With PBE, we obtain for GdBi2O4Cl (P4/mmm, No. 123) a B_0 of 64 GPa.
Calculations on NaFeI2F2 (I4_122, No. 98) with r2SCAN+U yield a heat of formation of -1.60 eV atom⁻¹.
With r²SCAN, we obtain for LiYSF2 (Amm2) a mass density of 3.93 g cm⁻³, an energy relative to competing phases of 49 meV atom⁻¹ and a cohesive energy of 5.32 eV atom⁻¹.
With HSE06, we obtain for ThGeO4 (I4_1/a, No. 88) a calculated minimum direct energy gap of 6.08 eV.
Calculations on Co3PdF12 (C2/c, No. 15) with r2SCAN+U yield a volume of 12.1 A^3/atom.
Calculations on NpOs2Al (Fm-3m, No. 225) with r²SCAN yield a heat of formation of -0.23 eV atom⁻¹.
Calculations on TiWO4 (P2_1/c, No. 14) with r²SCAN yield a magnetic moment per atom of 0.00 μ_B/atom.
Calculations on BaReIr5P2 (I4/mmm) (no spin) with r²SCAN yield a mass density of 14.32 g cm⁻³, a cohesive energy of 6.39 eV atom⁻¹ and a DOS at E_F of 0.476 per eV per atom.
With r²SCAN, we obtain for Tl2SiF6 (Fm-3m, No. 225) a G of 6 GPa and a tensile modulus of 17 GPa.
With r2SCAN+U+rVV10, we obtain for MoI3Cl6 (R-3, No. 148) a magnetic moment per atom of 0.00 μ_B/atom.
With HSE06, we obtain for MgAl2TiO6 (R3) a calculated minimum direct energy gap of 5.34 eV.
Calculations on PtTi2O6 (P-31m, No. 162) with r2SCAN+rVV10 yield a volume of 11.6 A^3/atom.
With optB86b-vdW, we obtain for Cs3PdBr (Cmcm, No. 63) a heat of formation of -0.68 eV atom⁻¹.
With r²SCAN, we obtain for tausonite (SrTiO3) a mass density of 5.11 g cm⁻³ and a cohesive energy of 6.45 eV atom⁻¹. Measurements on it find a density of 5.12 g/cm³ (perovskite, from unit-cell volume).
Calculations on La5As2Te (I4/mcm) with PBE yield a heat of formation of -1.11 eV atom⁻¹.
Calculations on KMn2Zn2As3 (P-4m2) with r²SCAN yield a maximum on-site magnetic moment of 3.99 μ_B, a J_s of 0.00 T and an E(lowest non-FM order) − E(FM) of -235.4 meV per magnetic atom.
Calculations on CePt (Cmcm, No. 63) with PBE yield a G of 22.3 GPa and a tensile modulus of 62 GPa.
Calculations on VTcI6 (P4_2/m, No. 84) with r2SCAN+rVV10 yield a magnetic moment per atom of 0.00 μ_B/atom.
With r2SCAN+rVV10, we obtain for RbAuSi4As4 (P2/m, No. 10) a volume of 24.8 A^3/atom.
Calculations on KBiTi2O6 (Amm2, No. 38) with r2SCAN+rVV10 yield a volume of 12.2 A^3/atom.
With r²SCAN, we obtain for Y2Bi (I4/mmm) (no spin) a volume of 29.5 A^3/atom.
With r²SCAN, we obtain for BeGe(BO3)2 (R-3) a calculated energy band gap of 5.02 eV.
With r²SCAN, we obtain for Hf2Ni2Sn (Pmn2_1, No. 31) a volume of 17.8 A^3/atom.
Calculations on Heusler Ni2ZrGa (Fm-3m, No. 225) with PBE yield a magnetic moment per atom of 0.00 μ_B/atom.
Calculations on NaBiF6 (R-3, No. 148) with PBE yield a volume of 18.9 A^3/atom. Experimentally, NaBiF6 (R-3) has a volume of 16.36 Å³/atom (diffraction).
Calculations on half-Heusler LuPdBi with HSE06 yield a calculated energy band gap of 0.00 eV.
Calculations on In2CrTe4 (I4/m, No. 87) with HSE06 yield a calculated energy band gap of 1.83 eV.
Calculations on Zn3H2Cl4 (P4_2/m, No. 84) with HSE06 yield a calculated minimum direct energy gap of 4.88 eV.
With PBE0, we obtain for kalicinite (KHCO3) a calculated minimum direct energy gap of 7.54 eV, a mass density of 2.10 g cm⁻³ and an energy relative to competing phases of -68 meV atom⁻¹. In the lab, KHCO3 (P21/c) shows a density of 2.17 g/cm³ (kalicinite).
Calculations on NbB3 (P6/mmm) with r²SCAN yield a B_0 of 245 GPa.
With r2SCAN+rVV10, we obtain for Y2ZnMn2N4 (P3m1, No. 156) a mass density of 5.74 g cm⁻³, an energy relative to competing phases of 214 meV atom⁻¹ and a cohesive energy of 5.04 eV atom⁻¹.
Calculations on RhAuSn2 (P-3m1, No. 164) with r²SCAN yield a calculated energy band gap of 0.00 eV.